Simulation summary

KP2 (space group Fd-3m) / SevenNet-0 (machine-learned potential) / Hill-averaged shear modulus G_H 26.68 GPa / E_VRH 72.76 GPa / elastic constant C11 123.7 GPa / elastic constant C12 71.80 GPa / elastic constant C44 27.17 GPa / Poisson's ratio (Voigt–Reuss–Hill average) 0.364
Na2PtO2 (space group Immm), +2.4% biaxial strain in the (001) plane, other dimensions held / TPSS / electron effective mass 0.92 m_e
monoclinic Mg4BaSrSb4 (space group P2/m) / DFT (PBEsol) (remark: without LO-TO splitting) / maximum zone-center phonon frequency (no LO-TO splitting) 259 cm⁻¹
Mn5SbO12 (space group C2/m), +3.6% biaxial strain in the (001) plane, other dimensions held / PBE+D3(BJ) (remark: doubtful) / strain energy E_s 32.12 meV atom⁻¹
InSe, 2D form / DFT (PBEsol) / EA 4.36 eV
SrC2-I / HSEsol / theoretical lowest direct bandgap 3.721 eV
GeSi7C7Sn (space group P3m1), +1% uniaxial strain along [0001] / GFN1-xTB (tight binding) / theoretical E_g 0.00 eV
wurtzite LiF (space group P63mc), +2% biaxial strain in the (0001) plane / WC / strain energy E_s 1.540 meV atom⁻¹ / average of the two in-plane principal stresses (tension taken as positive) 1.063 GPa
cubic PbCs2GeI6 (space group Fm-3m) / PET-OMat-S+D3(BJ) (machine-learned potential) / formation enthalpy -1.19 eV per atom
trigonal TiC (space group P3m1) / GFN1-xTB (tight binding) / cell volume per atom 10.7 Å3/atom [experiment: TiC (Fm-3m): volume = 10.13 Å³/atom (diffraction)]
BaAl4 (space group I4/mmm), -0.75% uniaxial strain along [001] / PET-OMat-S (machine-learned potential) / cell volume per atom 23.7 Å3/atom
SiO2 (space group C2/c) / DFT (PBE) / cell parameter a 8.961 Å / b lattice parameter 5.021 Å / c-axis lattice parameter 8.951 Å / volumetric mass density 2.133 g cm⁻³ / mean distance to the closest neighbouring atom 1.620 Å / β (conventional cell) 111.7 ° [experiment: SiO2 (phase not stated): density = 2.65 g/cm³ (crystalline)]
monoclinic Ta5O12 (space group C2) / DFT (PBE) / volumetric mass density 6.291 g cm⁻³ / mean distance to the closest neighbouring atom 1.882 Å / cell parameter a 11.67 Å / b lattice parameter 7.826 Å / c-axis lattice parameter 6.658 Å / β (conventional cell) 107.8 °
tetragonal FeMg6LiO8 (space group P4/mmm) / PBE+U / cell parameter a 4.205 Å / c-axis lattice parameter 8.541 Å
one-dimensional long-period superstructure Cu3Pd (space group P4/mmm), +5.4% shear strain between [001] and [100] / DFT (PBE) / density of states within about 0.4 eV of the Fermi energy 0.287 states/eV per atom
cubic Ta2Ba2O7 (space group Fd-3m) / DFT (PBE) / speed of sound (longitudinal, polycrystalline) 5.989 km/s / isotropic aggregate V_S 3.419 km/s / Debye temperature from elastic wave velocities 458.6 K
monoclinic TiNb2Ta2C5 (space group Cm) / DFT (PBE) / density of states within about 0.2 eV of the Fermi energy 0.310 states/eV per atom
half-Heusler SnAuSc / DFT (PBEsol) / formation enthalpy -0.83 eV per atom
tetragonal FeBiO3, at 2 GPa / DFT-LDA / magnetization M 0.00 μB/atom [experiment: FeBiO3 (perovskite): saturation moment per atom = 0.01 μB (in a saturating field, 5 K, weak ferromagnetism of canted antiferromagnet, epitaxial film, SQUID magnetometry)]
filled skutterudite Fe4LaSb12 / TPSS / density of states within about 0.4 eV of the Fermi energy 0.327 states/eV per atom / spin polarization near E_F -51.19 % / maximum local spin moment 0.345 μB
monoclinic Ge3Si (space group P2_1/m) / DFT (r2SCAN) / cell volume per atom 22.1 Å3/atom
monoclinic AlSc3N4 (space group C2/m) / MACE-MPA-0 (machine-learned potential) / formation enthalpy -1.71 eV per atom
monoclinic MoWSSe3 (space group Cm), +3.6% shear strain between [010] and [100] / PBE+D3(BJ) / strain energy E_s 2.033 meV atom⁻¹ / stress in shear 0.937 GPa
B2Al5As5Sb2 (space group R3m) / DFT (PBEsol) / formation enthalpy -0.16 eV per atom
orthorhombic NbTa2C3 (space group Ima2), on the lattice of Ta2NbN3 / DFT-LDA / mean distance to the closest neighbouring atom 2.100 Å / average distance from the C site to its 5 nearest neighbors 2.119 Å
hexagonal Ru2Si (space group P6_3/mmc) / DFT (PBEsol) / density of states within about 0.2 eV of the Fermi energy 1.314 states/eV per atom
cubic LaB6 (space group Pm-3m) / AM05 / compression modulus 180 GPa [experiment: bulk modulus = 173 GPa (CaB6 type)]
orthorhombic AlGaIn2As4 (space group Pmm2) / hybrid DFT (HSE06) / theoretical lowest direct bandgap 0.834 eV
monoclinic SnPSe3 (space group P2_1/c), -3% uniaxial strain along [100] / mBJ / theoretical E_g 1.66 eV [experiment: unstrained SnPSe3 (P21/c): band gap = 1.73 eV (single crystal)]
Sr3HfSn2O9 (space group Cmmm) / DFT (r2SCAN) / cell volume per atom 13.6 Å3/atom
CdZnW2O8 (space group P2), +3% biaxial strain in the (010) plane / DFT (PBE) / theoretical E_g 2.92 eV
SnGeS4, sheet, -2% uniaxial strain in its plane, at right angles to a shortest lattice vector / MS2 / EA 5.56 eV